Calculated properties

hybrid DFT (HSE06) predicts that Nb on the Ag site (Nb_Ag) in AgAlO₂ in Pna2₁ (1 in 8) (remark: doubtful: the moment doesn't fit the electron count, so bands are partly filled on this k-mesh) has a calculated largest Eg near the Fermi energy of 1.719 eV, a calculated electronic gap between occupied and empty levels of 0.000 eV, a total spin moment ms of the cell of 2.5 μB and a highest spin moment of any atom of 1.494 μB. Experiment gives undoped AgAlO2 (Pna21) a band gap of 2.95 eV (powder).

r2SCAN+D3(BJ)-ATM predicts that a neutral Hf vacancy (V_Hf) in HfTa₅N₆ in P3̄m1 (48-atom cell) has a DOS within ~0.4 eV of EF of 0.286 states/eV per atom.

PBEsol+DMFT gives Ta on the Lu site (Ta_Lu) in zircon LuVO₄ (1 in 6) a maximum PM-phase persistent d-shell moment of 0.963 μB and a max. instantaneous d moment of 1.608 μB.

r2SCAN+rVV10 predicts that a neutral Ca vacancy (V_Ca) in CaPd₂Sn in P6₃/mmc (32-atom cell, from the pure elements) has an energy of formation of 3.3 eV.